DFT results

Task: estimate the DFT-PBE result for MoHfBaO6 (F-43m, No. 216).
Answer: cell length a 8.066 angstrom, crystallographic density Dx 6.426 g/cm^3 and mean distance to the closest neighbouring atom 2.057 angstrom

Task: estimate the PBE+D3(BJ) result for ε-indium(II) selenide (P-6m2, No. 187) (under biaxial strain of +2% in the (0001) plane).
Answer: cell length a 4.105 angstrom, cell parameter along the c axis 16.28 angstrom, crystallographic density Dx 5.420 g/cm^3, mean distance to the closest neighbouring atom 2.673 angstrom, minimum first-shell distance around In 2.673 angstrom and maximum first-shell bond length around indium 2.788 angstrom
Measurements on unstrained InSe (P-6m2) find a = 4.005, c = 16.64 Å (X-ray diffraction). Measurements on unstrained InSe (phase not stated) find a density of 5.55 g/cm³.

Task: estimate the DFT-PBEsol result for low quartz (silicon(IV) oxide) (uniaxial [11-20] strain of +1%).
Answer: cell length a 4.967 angstrom, cell parameter along the c axis 5.449 angstrom, crystallographic density Dx 2.557 g/cm^3, mean distance to the closest neighbouring atom 1.621 angstrom, minimum first-shell distance around Si 1.621 angstrom and maximum first-shell bond length around silicon 1.625 angstrom
As measured, unstrained SiO2 (α-quartz, P3221) has a = 4.914, c = 5.405 Å. As measured, unstrained SiO2 (β-quartz (low-temperature form, trigonal), P3121) has a density of 2.65 g/cm³ (293 K).

Task: estimate the DFT-PBEsol result for cubic lutetium dihydride.
Answer: cell length a 4.963 angstrom, crystallographic density Dx 9.615 g/cm^3 and mean distance to the closest neighbouring atom 2.149 angstrom
In the lab, it shows a = 5.033 Å (fluorite type) and a density of 9.22 g/cm³ (fluorite).

Q: What does DFT-PBEsol give for AlCu2Ni (P2/m, No. 10)?
A: The cell length a is 4.170 angstrom, the unit cell dimension b is 2.706 angstrom, the cell parameter along the c axis is 4.295 angstrom, the crystallographic density Dx is 7.525 g/cm^3, the mean distance to the closest neighbouring atom is 2.486 angstrom and the cell angle beta (conventional cell) is 104.4 degrees.

Task: estimate the DFT-PBEsol result for GaAgOS (Pmm2, No. 25).
Answer: cell length a 3.270 angstrom, unit cell dimension b 3.640 angstrom, cell parameter along the c axis 5.678 angstrom, crystallographic density Dx 5.545 g/cm^3, mean distance to the closest neighbouring atom 2.101 angstrom and minimum first-shell distance around S 2.270 angstrom

Q: What does DFT-PBE give for nickel?
A: The cell length a is 3.518 angstrom, the crystallographic density Dx is 8.950 g/cm^3, the mean distance to the closest neighbouring atom is 2.488 angstrom and the minimum nearest-neighbour distance for Ni is 2.488 angstrom.
In the lab, it shows a = 3.52 Å and a density of 8.91 g/cm³ (300 K, bulk).

Task: estimate the DFT-PBEsol result for ditantalum pentoxide (Cmmm, No. 65) (under biaxial strain of +0.8% in the (001) plane).
Answer: cell length a 3.870 angstrom, unit cell dimension b 13.11 angstrom, cell parameter along the c axis 3.857 angstrom, crystallographic density Dx 7.499 g/cm^3, mean distance to the closest neighbouring atom 1.944 angstrom and minimum first-shell distance around Ta 1.914 angstrom
Measurements on unstrained Ta2O5 (phase not stated) find a density of 8.2 g/cm³ (given as specific gravity).

Task: estimate the DFT-PBE result for ZnRhY2 (P4/mmm, No. 123).
Answer: cell length a 3.505 angstrom, cell parameter along the c axis 7.005 angstrom, crystallographic density Dx 6.678 g/cm^3, mean distance to the closest neighbouring atom 3.012 angstrom, minimum first-shell distance around Y 2.990 angstrom and maximum first-shell bond length around yttrium 3.662 angstrom

Q: What does DFT-PBE give for WTiO5 (I4mm, No. 107) (under 3 GPa)?
A: The cell length a is 5.146 angstrom, the cell parameter along the c axis is 9.127 angstrom, the crystallographic density Dx is 4.283 g/cm^3, the mean distance to the closest neighbouring atom is 1.844 angstrom, the minimum first-shell distance around Ti is 1.860 angstrom and the maximum first-shell bond length around titanium is 1.887 angstrom.

Task: estimate the DFT-PBE result for GaV6Si (Pm-3, No. 200).
Answer: cell length a 4.754 angstrom, crystallographic density Dx 6.235 g/cm^3, mean distance to the closest neighbouring atom 2.395 angstrom, minimum first-shell distance around Ga 2.673 angstrom and maximum first-shell bond length around gallium 2.673 angstrom

Task: estimate the DFT-PBE result for ScGa2AlN4 (P3m1).
Answer: cell length a 3.266 angstrom, cell parameter along the c axis 10.56 angstrom, crystallographic density Dx 4.553 g/cm^3, mean distance to the closest neighbouring atom 1.964 angstrom, minimum first-shell distance around Al 1.890 angstrom and maximum first-shell bond length around aluminum 1.960 angstrom

Q: What does DFT-PBE give for Dy2LaCo13Si2 (P6/mmm)?
A: The cell length a is 5.093 angstrom and the cell parameter along the c axis is 11.26 angstrom.

Task: estimate the DFT-PBE result for elemental iron (I4/mmm, No. 139) (uniaxial [001] strain of -1.2%).
Answer: cell length a 2.426 angstrom, cell parameter along the c axis 3.639 angstrom, crystallographic density Dx 8.662 g/cm^3, mean distance to the closest neighbouring atom 2.426 angstrom, minimum first-shell distance around Fe 2.426 angstrom and maximum first-shell bond length around iron 2.500 angstrom
In experiments on unstrained Fe (Im-3m), the density is 7.87 g/cm³ (at STP).

Task: estimate the DFT-PBEsol result for AlIn2As2Sb (Imm2, No. 44) (uniaxial [001] strain of -1%).
Answer: cell length a 4.320 angstrom, unit cell dimension b 4.348 angstrom, cell parameter along the c axis 18.11 angstrom, crystallographic density Dx 5.157 g/cm^3, mean distance to the closest neighbouring atom 2.598 angstrom and minimum first-shell distance around Sb 2.648 angstrom

Task: estimate the DFT-PBE result for Zn2SnCuO4 (C2/m, No. 12) (under biaxial strain of +1.5% in the (001) plane).
Answer: cell length a 11.93 angstrom, unit cell dimension b 3.349 angstrom, cell parameter along the c axis 6.320 angstrom, crystallographic density Dx 5.772 g/cm^3, mean distance to the closest neighbouring atom 1.958 angstrom and minimum first-shell distance around Sn 2.127 angstrom